First-principles data

## orthorhombic Ta₃NbO₁₀ (Amm2)
PBEsol results
a-axis lattice constant: 7.143 Å
length of lattice vector b: 7.135 Å
length of lattice vector c: 9.468 Å

## (101) tetragonal NiO surface (P4₂/mmc), film 9.7 angstroms in thickness
PBEsol results
work function: 5.11 eV
experimental value: NiO (NaCl type, Fm-3m): work function = 5.55 eV

## tetragonal CoNiH₂ (P4/mmm)
PBEsol results
mean density of states in a window of roughly ±0.4 eV centred on E_F: 0.759 states/eV per atom
degree of spin polarisation around E_F: -53.80 %
largest on-site spin moment: 1.003 μ_B
mixing energy relative to NiH and CoH in the Fm3̄m structure: 38.81 meV/atom

## monoclinic Ba₂MnO₃ (C2/c)
rigid-ion Morse (force field) results
remark: not the ground state
mean atomic volume: 18.3 Å3/atom
experimental value: Ba2MnO3 (Cc): volume = 17.88 Å³/atom (diffraction)

## (100) tetragonal GaAlN₂ surface (P4̄m2), film 7.9 angstroms in thickness
PBE0@PBE results
calculated band gap: 3.84 eV

## CoPd2Ni2 (I4mm)
PBEsol results
a-axis lattice constant: 2.622 Å
length of lattice vector c: 17.76 Å
density: 10.58 g/cc
mean nearest-neighbor separation: 2.523 Å
smallest interatomic separation: 2.408 Å

## monoclinic In₄Ga₂ScAlN₈ (C2)
PBE results
mean atomic volume: 14.0 Å3/atom

## CaN2 (I4/mmm), (100) surface, 5.3 Å film
PBE+D4 results
work function: 2.55 eV

## Nb5Se2S2 (C2/m)
PET-OMat-S (machine-learned potential) results
mean atomic volume: 18.3 Å3/atom

## tetragonal SiS₂ (I4̄2d)
PBE results
E_form: -0.63 eV atom⁻¹
experimental value: SiS2 (Ibam): formation enthalpy = -250 kJ/mol, or -0.88 eV/atom (298 K, thermochemical tables)

## orthorhombic HfWO₄ (Cmmm)
LDA results
mean density of states in a window of roughly ±0.2 eV centred on E_F: 0.720 states/eV per atom

## (110) tetragonal Mg₃Zn₂O₅ surface (I4/mmm), film 4.3 angstroms in thickness
rigid-ion Morse (force field) results
E_surf: 1.05 J/m^2

## monoclinic HfTa₂NbC₄ (P2/m)
r2SCAN results
mean density of states in a window of roughly ±0.4 eV centred on E_F: 0.289 states/eV per atom

## (100) monoclinic CoCrSi₂ surface (P2₁), film 9.1 angstroms in thickness
PBE results
mean nearest-neighbor separation: 2.285 Å
film thickness measured between the outermost atomic centers: 8.211 Å
smallest interatomic separation: 2.213 Å

## CaMg4Hf (P-6m2)
TPSS results
mean density of states in a window of roughly ±0.4 eV centred on E_F: 0.954 states/eV per atom

## cubic Y₃InP₄ (Pm3̄m)
PBEsol results
mean density of states in a window of roughly ±0.4 eV centred on E_F: 0.234 states/eV per atom

## orthorhombic Au₃Zn (Cmce), indium substituting for gold (In_Au) (site 3 of 3), 8.33% In substitution
rSCAN results
mean density of states in a window of roughly ±0.4 eV centred on E_F: 0.271 states/eV per atom

## triclinic ScAlGa₆O₁₂ (P1)
PBE results
E_form: -2.13 eV atom⁻¹

## (010) monoclinic Sc₂TiSiO₇ surface (Cm), film 12.9 angstroms in thickness
PBE results
remark: doubtful: it includes the strain energy of another functional's geometry
E_surf: 1.16 J/m^2

## ferroelectric LiNbO₃ (R3c)
PBEsol results
mean atomic volume: 10.5 Å3/atom
experimental value: volume = 10.62 Å³/atom (300 K, diffraction)

## (112̄0) trigonal ScGaN₂ surface (P3m1), film 5.1 angstroms in thickness
vdW-DF-C09 results
ionization potential (IP): 4.33 eV

## triclinic VCrP₂Se₈ (P1), neutral vacancy on the selenium sublattice (v_Se) (site 2 of 4), 36-atom simulation cell
r2SCAN+rVV10 results
average outward displacement of the defect's nearest neighbors: 0.004 Å
displacement d_max of the most displaced host atom: 0.316 Å

## hexagonal Na₆SbBi (P6̄m2), neutral oxygen interstitial (Oᵢ), pure-element reservoirs, 24-atom supercell
PBE results
remark: doubtful: it includes the strain energy of another functional's geometry
formation enthalpy: -1.91 eV

## Mg4Ge2SnSiN8 (P1)
PBEsol results
remark: doubtful
directionally averaged hole effective mass (harmonic mean): 0.627 m_e

## (001) scheelite-type KO₄I surface, film 13.0 angstroms in thickness
PBEsol results
calculated band gap: 2.61 eV

## TiNbO4 (P-421m), (100) surface, 9.5 Å film
PBE results
mean nearest-neighbor separation: 1.904 Å
film thickness measured between the outermost atomic centers: 9.181 Å
smallest interatomic separation: 1.829 Å

## (112̄0) trigonal Ga₃P₂As surface (P3m1), film 3.9 angstroms in thickness
LDA results
CBM depth below vacuum: 3.99 eV

## (111) bcc Fe surface (Im3̄m), film 9.8 angstroms in thickness
PBE results
E_surf: 2.77 J/m^2
experimental value: Fe (δ, Im-3m): mean surface energy = 2.08 J/m² (polycrystal)

## monoclinic MgCd₄Se₅ (Cm)
HSE06@PBE results
calculated largest spacing between adjacent energy levels near the Fermi level: 1.504 eV
calculated occupied-unoccupied gap: 1.504 eV

## (110) orthorhombic Ti₃MoCo₂ surface (Fmm2), film 4.3 angstroms in thickness
LDA results
work function: 3.62 eV

## ZrTiSi2, (100) film, about 8 Å thick (on the ordered crystal's own axes)
MS2 results
mean density of states in a window of roughly ±0.2 eV centred on E_F: 0.509 states/eV per atom

## ReFe3 (P63/mmc)
PET-OMat-S (machine-learned potential) results
mean atomic volume: 11.5 Å3/atom